Computed values

When Ni4GeSi3 [Pm, #6] (external pressure of 16 GPa) is calculated with GGA-PBE, the lattice constant a is 5.116 Å, the lattice constant b is 3.299 Å, the lattice constant c is 5.492 Å, the density is 7.017 g/cm³, the mean distance to the nearest neighbour is 2.257 Å and the shortest distance from Si to its first shell of neighbours is 2.239 Å. We ran GGA-PBEsol on Fe3Al3Se4O4 [R3m, #160] (in the unit cell of Fe3Al3S4O4) and found that its net magnetic moment is 0.6 μB per atom. When a nanosheet of BiSbSeTe2 (+1.5% in-plane biaxial strain) is calculated with r2SCAN+D3(BJ), the mean electron effective mass is 0.11 electron masses. When LaLuO3 [P3m1, #156] (biaxially strained by +1% in the (0001) plane) is calculated with GGA-PBEsol, the calculated smallest direct gap is 3.688 eV. When LaLuO3 (Pnma) is measured, the optical gap is 5.6 eV (at an unstated temperature, on a single crystal). We ran GGA-PBEsol on Li2SbNbO6 [R-3, #148] (uniaxial strain ε = -1% along [11-20]) (remark: doubtful) and found that its mean electron effective mass is 0.73 electron masses. When MnPtAgPb [P-43m, #215] is calculated with SevenNet-0 (machine-learned potential), the highest zone-centre vibration of the computed cell is 152.8 cm⁻¹ and the energy relative to the F-43m order is 10.74 meV/atom. When In4Ga3ScN8 [Pm, #6] is calculated with GFN1-xTB (tight binding), the volume is 14 Å³ per atom. When Hg5Se2Te3 [R-3m] is calculated with PET-MAD-S 1.6 (machine-learned potential), the volume is 27 Å³ per atom. We ran GGA-PBEsol on Cd2TiSnO6 [R3] and found that its calculated smallest direct gap is 2.297 eV. When VTaSe4 [P-6m2, #187] (alternating spin-up and spin-down (0001) planes) is calculated with GGA-PBE, the density of states within about 0.4 eV of the Fermi level is 0.532 states/eV per atom and the largest spin moment on one atom is 0.909 μB. When BaSrZr2O6 [Amm2] (-0.5% biaxial strain in the (001) plane) is calculated with LDA, the energy relative to the unstrained cell is 0.771 meV/atom and the mean in-plane stress, positive in tension is -1.637 GPa. When Al4SbPAs2 [Pm, #6] (biaxially strained by -3% in the (001) plane) is calculated with GGA-PBEsol, the longest distance from Sb to its first shell of neighbours is 2.603 Å and the strain normal to the (001) plane is 1.732 %. When Te3Cl2 [P21/c, #14] is calculated with r2SCAN+D3(BJ) (remark: doubtful), the mean electron effective mass is 1.40 electron masses. When Nb4VC5 [R-3m, #166] (external pressure of 2 GPa) is calculated with GGA-PBEsol, the calculated band gap is 0.0 eV. When CoPd [P-6m2] is calculated with GGA-PBEsol, the lattice constant a is 2.652 Å, the lattice constant c is 4.186 Å, the density is 10.77 g/cm³, the mean distance to the nearest neighbour is 2.593 Å, the shortest distance from Pd to its first shell of neighbours is 2.593 Å and the longest distance from Pd to its first shell of neighbours is 2.652 Å. We ran GGA-PBEsol on PbZn4Se5 [I4/mmm, #139] (external pressure of 4 GPa) and found that its volume is 20 Å³ per atom.